{"formula": "L21 MnNi2Ge", "case": "under 5 GPa", "xc": "SCAN", "magnetic moment [μB per atom]": 1.06}
{"formula": "orthorhombic MnCoPd2", "sg": "Pmmm", "xc": "DFT-PBE", "magnetic moment [μB per atom]": 0.00}
{"formula": "VFeCoGe", "sg": "F-43m", "case": "-2.25% uniaxial strain along [111]", "measured": "unstrained VFeCoGe (alloy, Im-3m): saturation moment per atom = 0.4481 μB (100 K, magnetization isotherm to 3 T)", "xc": "DFT-PBEsol", "magnetic moment [μB per atom]": 0.48}
{"formula": "tetragonal V3PdHg8", "sg": "P4/mmm", "case": "lattice fixed to that of V3PdZn8", "xc": "optB86b-vdW", "magnetic moment [μB per atom]": 0.09}
{"formula": "BaSrRu2O6", "sg": "P4/mmm", "xc": "DFT-PBEsol", "magnetic moment [μB per atom]": 0.37}
{"formula": "NiMo", "sg": "Pm-3m", "case": "on the lattice of NiFe", "xc": "DFT-r2SCAN", "magnetic moment [μB per atom]": 0.00}
{"formula": "L10 FeNi", "sg": "P4/mmm", "measured": "Fe0.5Ni0.5 (alloy, Fm-3m): saturation moment per atom = 1.65 μB (magnetisation)", "xc": "LDA (VWN)", "magnetic moment [μB per atom]": 1.55}
{"formula": "rhombohedral V2AlGaO6", "sg": "R3", "xc": "DFT-r2SCAN", "magnetic moment [μB per atom]": 0.40}
{"formula": "IrCo2Ni", "sg": "P3m1", "xc": "LAK", "magnetic moment [μB per atom]": 1.33}
{"formula": "monoclinic Cs2Ni2O3F2", "sg": "C2/m", "xc": "PBE+U", "magnetic moment [μB per atom]": 0.00}
{"formula": "cubic TiCoAl2", "sg": "Fm-3m", "case": "lattice fixed to that of FeCoAl2", "xc": "PW91", "magnetic moment [μB per atom]": 0.31}
{"formula": "cubic Mo4GaSe8", "sg": "F-43m", "case": "(110) in-plane biaxial strain of +2.4%", "xc": "DFT-PBEsol", "magnetic moment [μB per atom]": 0.07}